First-principles data

* Sc4Pd3Si5 (Pm): r2SCAN meta-GGA volume 16.4 Å³/atom
* Bi4Ni3Se3 (No. 166): r2SCAN meta-GGA formation energy -0.08 eV/atom
* GdIr4B4 (No. 86): PBEsol, Reuss's bound at 300 K Reuss bulk modulus at 300 K by PBEsol 243.1 GPa
* LiPd2CuH (P4/mmm): anisotropic Eliashberg theory in PBEsol superconducting temperature by anisotropic Eliashberg theory 1.3 K
* CrP2 (Cmc21): r2SCAN meta-GGA formation energy -0.33 eV/atom
* NaLi3PdH4 (No. 107): r2SCAN meta-GGA formation energy -0.40 eV/atom
* AuTh2N2 (P-3m1): r2SCAN meta-GGA formation energy -1.52 eV/atom
* PdPb2 (No. 225), wavelength: 633, thickness: 10: PBEsol, from the optical spectrum plasma energy of the free electrons 7.18 eV
* ZrNi3 (No. 194): r2SCAN meta-GGA density 8.66 g/cm³, energy above competing phases -31 meV/atom, cohesive energy 5.35 eV/atom, states at Fermi level 0.18 per eV per atom
* KBa2NH2 (No. 166): G0W0 with spin-orbit coupling calculated band gap 2.80 eV
* CaSnP2Se6 (No. 146): HSE06 hybrid DFT calculated band gap 2.20 eV
* As2Se3 (No. 166): r2SCAN+rVV10 magnetic moment 0.00 μB/atom
* LiNiSi (No. 164): GGA-PBE formation energy -0.43 eV/atom
* tetragonal double perovskite Sr2GaSbO6: r2SCAN meta-GGA density 6.30 g/cm³, cohesive energy 5.07 eV/atom [measured: density = 6.22 g/cm³ (tetragonal)]
* PbSe2 (I4/mcm): r2SCAN+rVV10 magnetic moment 0.00 μB/atom
* Cs2CdO2 (No. 72): a calculation of effective masses (r2SCAN on HSE06's structure, without spin-orbit coupling) hole mass in the lightest direction 2.78 mₑ, hole mass in the heaviest direction 14.17 mₑ, holes' distance to the next band at their edge 0.23 eV, electrons' least distance to the next band, among the states near their edge 2.05 eV, holes' least distance to the next band, among the states near their edge 0.08 eV
* Zr5Ge3C (No. 193): r2SCAN meta-GGA volume 17.8 Å³/atom
* Zr2GeAs (No. 63): PET-OMAD, Reuss's bound at 300 K (on a structure that the potential relaxed and DFT didn't) Reuss bulk modulus at 300 K by a learned potential 120 GPa
* Na2Ca(CO3)2 (No. 148): r2SCAN meta-GGA static dielectric constant 6.8
* K2Zr(PO4)2 (No. 147): r2SCAN meta-GGA (remark: without LO-TO splitting) highest zone-center phonon 1186 cm-1
* K2PdC6Sb2 (P-3m1): r2SCAN+rVV10 density 4.13 g/cm³, energy above competing phases 53 meV/atom, cohesive energy 5.49 eV/atom, states at Fermi level 0.32 per eV per atom
* SrCu2GeS4 (P3221): HSE06 hybrid DFT calculated least direct gap 2.52 eV, density 4.11 g/cm³, energy above competing phases -34 meV/atom [measured: SrCu2GeS4 (trigonal): density = 4.12 g/cm³ (from lattice parameters, X-ray)]
* Ti4HgInC2 (No. 187): phonons alone in PBEsol, at 300 K mean free path of electrons at 300 K 10.5 nm
* BaPdBi (No. 187): r2SCAN meta-GGA density 7.89 g/cm³, energy above competing phases -20 meV/atom, cohesive energy 3.66 eV/atom, states at Fermi level 0.68 per eV per atom
* Mn2O3 (No. 148): HSE06 hybrid DFT calculated least direct gap 2.55 eV, density 5.15 g/cm³ [measured: Mn2O3 (bixbyite, Tl2O3 type, Ia-3): density = 5.032 g/cm³ (298 K, X-ray density); Mn2O3 (ζ, perovskite, P-1): band gap = 0.45 eV (direct)]
* WMoAs2Se2 (Amm2): r2SCAN meta-GGA formation energy -0.31 eV/atom
* hexagonal GeSb4Te7 (No. 164): HSE06 hybrid DFT calculated band gap 0.55 eV [measured: GeSb4Te7 (amorphous): optical gap = 0.5 eV (film, optical transmission)]
* InSiHS (No. 164): r2SCAN+rVV10 holes' distance to the next band at their edge 0.00 eV, electrons' least distance to the next band, among the states near their edge 0.42 eV, holes' least distance to the next band, among the states near their edge 0.00 eV, distance from the electrons' edge to the other spin's 0.00 eV, distance from the holes' edge to the other spin's 0.00 eV, mean hole mass within the layers 0.34 mₑ
* KAl2TaO6 (No. 148), temperature: 300: Boltzmann equation in PET-MAD, on a structure that the potential relaxed and DFT didn't share of the lattice thermal conductivity that is tunnelling between modes at 300 K by the Boltzmann equation in a learned potential 8 %, share of the heat-carrying phonons' scattering that is by four-phonon collisions at 300 K by the Boltzmann equation in a learned potential 6 %, free path beyond which half of the heat is carried at 300 K by the Boltzmann equation in a learned potential 18.1 nm
* LiNbO3-type MnSnO3: derived from r2SCAN+U and from harmonic phonons (PBEsol) harmonic heat capacity per volume at 298 K by PBEsol 2.86 MJ/(m³·K)
* BaCd2P2 (No. 164): a fit to the RPA's screening (on r2SCAN's bands) inverse range of the screening 1.24 Å⁻¹
* K3Bi2(PO4)3 (No. 15): r2SCAN meta-GGA volume 14.2 Å³/atom [measured: volume = 14.39 Å³/atom (293 K, diffraction)]